When cubic perovskite TiPbO3 is calculated with BLYP, the cell volume per atom is 13 A^3/atom. Measurements on TiPbO3 (P4mm) find a volume of 12.67 Å³/atom (158 K, diffraction).
We ran CHGNet 0.3.0 (machine-learned potential) on tetragonal Co2WMoTa4 (#123) (+1.5% biaxial strain in the (110) plane) and found that its cell volume per atom is 16 A^3/atom.
We ran DFT-PBEsol on rhombohedral GaInAl2O6 (#146) and found that its cell volume per atom is 10 A^3/atom.
We ran DFT-PBEsol on VMo2IrO8 (Imm2) (at 10 GPa) and found that its cell volume per atom is 10 A^3/atom.
When trigonal SnHfS4 (#164) is calculated with PBE+D3(BJ), the cell volume per atom is 22 A^3/atom.
We ran CHGNet 0.3.0 (machine-learned potential) on maricite NaMnPO4 (Pnma) (-1% biaxial strain in the (100) plane) (remark: not the ground state) and found that its cell volume per atom is 12 A^3/atom. Experiment gives unstrained NaMnPO4 (Pnma) a volume of 11.46 Å³/atom (diffraction).
When hexagonal LiNaS2 (#194) is calculated with MACE-MPA-0 (machine-learned potential), the cell volume per atom is 20 A^3/atom.
When tetragonal AlIn6P7 (#119) (+4.5% biaxial strain in the (001) plane) is calculated with GFN1-xTB (tight binding), the cell volume per atom is 26 A^3/atom.
We ran MACE-MPA-0 (machine-learned potential) on rutile HfO2 and found that its cell volume per atom is 13 A^3/atom. When HfO2 (P21/c) is measured, the volume is 11.53 Å³/atom (diffraction).
We ran MACE-MPA-0 (machine-learned potential) on monoclinic B2NAs (#8) (remark: doubtful: it relaxed to a cell whose proportions differ from the given one's by over 8%) and found that its cell volume per atom is 11 A^3/atom.
When monoclinic SnSi3CGe3 (#6) is calculated with DFT-PBEsol, the cell volume per atom is 20 A^3/atom.
When orthorhombic Nb3Ta2C2N3 (#38) (+3.6% biaxial strain in the (001) plane) is calculated with MACE-MPA-0 (machine-learned potential), the cell volume per atom is 12 A^3/atom.
When TiVCo2 (Pmm2) (+2.4% biaxial strain in the (001) plane) is calculated with PET-OMAD-S (machine-learned potential), the cell volume per atom is 12 A^3/atom.
We ran MACE-MPA-0 (machine-learned potential) on 3R-InCuO2 and found that its cell volume per atom is 14 A^3/atom. Experiment gives InCuO2 (R-3m) a volume of 13.60 Å³/atom (diffraction).
When gamma-AlTi is calculated with revTPSS, the cell volume per atom is 16 A^3/atom.
When sigma-phase AlTa2 (+1% uniaxial strain along [110]) is calculated with EAM (force field), the cell volume per atom is 18 A^3/atom.